Calculated properties

## GeSiO4 (Cc)
rigid-ion Morse (force field) results
atomic volume: 15 A^3/atom

## ZnCdHg8S4Se6 (C222, no. 21)
SevenNet-l3i5+D3(BJ) (machine-learned potential) results
atomic volume: 27 A^3/atom

## SrCuGe (P-6m2)
PET-MAD-S 1.6 (machine-learned potential) results
atomic volume: 23 A^3/atom

## DyPd2Pb (Fm-3m, no. 225)
r2SCAN results
atomic volume: 20 A^3/atom

## CdAc2O4 (Fmmm)
MACE-MPA-0 (machine-learned potential) results
atomic volume: 17 A^3/atom

## Ba2ZrTaO6 (Fm-3m, no. 225)
MACE-MPA-0 (machine-learned potential) results
atomic volume: 15 A^3/atom

## Ti6SnGePt (P-6, no. 174)
PET-OMat-S (machine-learned potential) results
atomic volume: 17 A^3/atom

## SrAl2Ge2O8 (P-3, no. 147)
PBEsol results
atomic volume: 15 A^3/atom

## YRu2BP (Cmcm, no. 63)
PBEsol results
atomic volume: 15 A^3/atom

## Rh4AlGa3Ge2 (Cm, no. 8)
r2SCAN results
atomic volume: 15 A^3/atom

## Mg3Y3Pd2Au (P-62m)
PBEsol results
atomic volume: 21 A^3/atom

## Li2HCl (R-3m, no. 166)
r2SCAN results
atomic volume: 13 A^3/atom

## KScSe2 (R3m, no. 160)
HSE06 results
atomic volume: 26 A^3/atom

## Mo2InGaO8 (Imm2, no. 44)
PBEsol results
atomic volume: 11 A^3/atom

## SrPdSb (I41md)
r2SCAN results
atomic volume: 27 A^3/atom

## Na3SmBr6 (R-3, no. 148)
MACE-MPA-0 (machine-learned potential) results
atomic volume: 34 A^3/atom

## MgSn4Te5 (R-3m)
PBEsol results
atomic volume: 30 A^3/atom

## BaSrCuO3 (C2/c, no. 15)
MACE-MPA-0 (machine-learned potential) results
atomic volume: 16 A^3/atom

## ScAgTe2 (P-421m, no. 113)
r2SCAN results
atomic volume: 27 A^3/atom

## TiZr8 (P6/mmm, no. 191)
AM05 results
atomic volume: 22 A^3/atom

## In8Al (I4/mmm)
PET-MAD-S 1.6 (machine-learned potential) results
atomic volume: 25 A^3/atom

## RhCu8 (I4/mmm, no. 139)
r2SCAN results
atomic volume: 12 A^3/atom

## Mg3Hf3Zr (P63/m, no. 176)
r²SCAN+SOC results
atomic volume: 22 A^3/atom

## Sc2HfIn3 (P4/mmm, no. 123)
PET-OMAD-S (machine-learned potential) results
atomic volume: 21 A^3/atom

## TlAsTe2 (R-3m, no. 166)
r2SCAN results
atomic volume: 31 A^3/atom

## Pb4SnSSe4 (R3m, no. 160)
PET-MAD-S 1.6 (machine-learned potential) results
atomic volume: 29 A^3/atom

## chalcopyrite AgAlTe2
HSE06 results
atomic volume: 31 A^3/atom
lab value: volume = 29.31 Å³/atom (diffraction)

## LaZn2Ga2 (Fmmm)
r2SCAN results
atomic volume: 20 A^3/atom

## In2Bi3Sb (P-6m2)
PBEsol results
atomic volume: 29 A^3/atom

## Mg3YScCo2 (C2/m, no. 12)
r2SCAN results
atomic volume: 20 A^3/atom

## BaCu2In (R-3m, no. 166)
r²SCAN+SOC results
atomic volume: 25 A^3/atom

## Mg3ZrCu4 (R-3m, no. 166)
MACE-MPA-0 (machine-learned potential) results
atomic volume: 16 A^3/atom